Co<sub>2</sub>NiIn [I4/mmm]
functional: DFT-PBE
net moment: 0.82 μB/atom

GaS [R3m]
functional: r²SCAN+D3(BJ)
mean electron mass: 0.43 m_e

AgInW<sub>2</sub>O<sub>8</sub> [P2/c], -0.8% biaxial strain in the (001) plane
functional: MACE-MPA-0 (machine-learned potential)
energy relative to the unstrained cell: 0.704 meV/atom
mean in-plane stress, positive in tension: -1.076 GPa

GeSe, 2D slab, +4.8% uniaxial strain along a shortest lattice vector, other dimensions held
functional: DFT-PBEsol
theoretical band gap: 0.89 eV

CsAu<sub>3</sub>O<sub>2</sub> [P-3m1], on the lattice of CsAg3O2
functional: DFT-PBE
lowest optical phonon at the zone centre (negative if imaginary): 16.07 cm⁻¹

ZnTe [P6<sub>4</sub>22]
functional: DFT-PBEsol
volume: 25.1 Å³/atom
experimental value: ZnTe (F-43m): volume 28.08 Å³/atom (diffraction)

Sc<sub>4</sub>PO<sub>4</sub>Cl [C2/m]
functional: DFT-PBE
volume: 16.6 Å³/atom

HfCl4 [P2/c], -0.5% uniaxial strain along [001]
functional: PBE+D3(BJ)
lattice constant a: 6.280 Å
lattice constant b: 7.358 Å
lattice constant c: 6.145 Å
density: 3.951 g/cm³
mean distance to the nearest neighbour: 2.383 Å
shortest distance from Cl to its first shell of neighbours: 2.317 Å
experimental value: HfCl4 (P2/c): a = 6.327, b = 7.377, c = 6.2 Å (diffraction, on the paper's own axes); unstrained HfCl4 (P2/c): density 3.9 g/cm³

KMgSb [P4/nmm], on the lattice of KMgBi
functional: RPBE
shear modulus (Hill average): 11.11 GPa
Young's modulus (Hill average): 25.97 GPa
elastic constant C11: 39.65 GPa
elastic constant C12: 3.36 GPa
elastic constant C13: 6.43 GPa

ordered Zr<sub>0.5</sub>Ti<sub>0.5</sub>N [P-6m2]
functional: r²SCAN+SOC
remark: doubtful
mean Fermi velocity: 4.173 10⁵ m/s

NbTa<sub>2</sub>O<sub>6</sub> [P-3m1]
functional: CHGNet 0.3.0 (machine-learned potential)
lowest optical phonon at the zone centre (negative if imaginary): 86.38 cm⁻¹

cubic perovskite RbMnF<sub>3</sub>, +2% biaxial strain in the (001) plane
functional: r²SCAN0
largest spin moment on one atom: 4.649 μB

InOCl, sheet
functional: DFT-PBEsol
theoretical smallest direct gap: 2.989 eV

LaN<sub>3</sub>O<sub>6</sub> [R3m], -1.2% biaxial strain in the (0001) plane
functional: B3LYP
theoretical smallest direct gap: 4.601 eV

NbVO<sub>5</sub> [Cm], +1.5% biaxial strain in the (001) plane
functional: DFT-PBEsol
remark: doubtful
shortest distance from O to its first shell of neighbours: 1.596 Å

MgAl<sub>2</sub>O<sub>4</sub> [R3m], -1.5% biaxial strain in the (0001) plane
functional: LAK
mean electron mass: 0.40 m_e

PNbS4 [I-4], -2% biaxial strain in the (001) plane
functional: DFT (r2SCAN)
remark: without LO-TO splitting
top optical phonon: 441 cm-1

Cd<sub>4</sub>ZnS<sub>3</sub>Se<sub>2</sub> [R3m]
functional: DFT-PBEsol
theoretical smallest direct gap: 0.515 eV

Pb<sub>3</sub>Sn [C2/m]
functional: DFT-PBEsol
energy of formation: 0.00 eV/atom

anti-Ruddlesden-Popper Ca<sub>4</sub>Sb<sub>2</sub>O
functional: DFT-PBE
volume: 25.9 Å³/atom
experimental value: volume 25.53 Å³/atom (diffraction)

rock-salt TaC [Fm-3m], at 7.5 GPa
functional: DFT-PBE
density of states within about 0.2 eV of the Fermi level: 0.313 states/eV per atom
mean Fermi velocity: 9.649 10⁵ m/s
Drude plasma energy (mean over directions): 8.316 eV
resistivity times mean free path, ρλ (mean over directions): 6.945 10⁻¹⁶ Ω m²
experimental value: TaC (Fm-3m) at ambient pressure: plasma energy 7.9 eV (fit to optical phase data)

MoP [Pnma]
functional: DFT (LDA)
volume: 14.0 Å³/atom
experimental value: MoP (P-6m2): volume 14.35 Å³/atom (diffraction)

InGaSSe, 2D slab, +1% biaxial strain in its plane
functional: DFT-PBEsol
remark: doubtful
ionization energy: 6.03 eV

Zr3HfO8 [Amm2]
functional: DFT-PBEsol
lattice constant a: 3.579 Å
lattice constant b: 7.155 Å
lattice constant c: 10.33 Å
density: 7.285 g/cm³
mean distance to the nearest neighbour: 2.071 Å